Crystal & Space group & Theory & Volume [Å³ per atom] & experimental value \\
\hline
Cs2NaLiSe2 & P-4m2 & DFT (r2SCAN) & 31.7 & - \\
TaRuRh2 & Cmcm & HSEsol & 14.0 & - \\
Y$_3$Cu$_4$Si$_4$ & Immm & DFT (PBEsol) & 16.3 & - \\
HoH3O3 & P63/m & DFT (PBEsol) & 8.4 & volume = 8.63 Å³/atom (diffraction) \\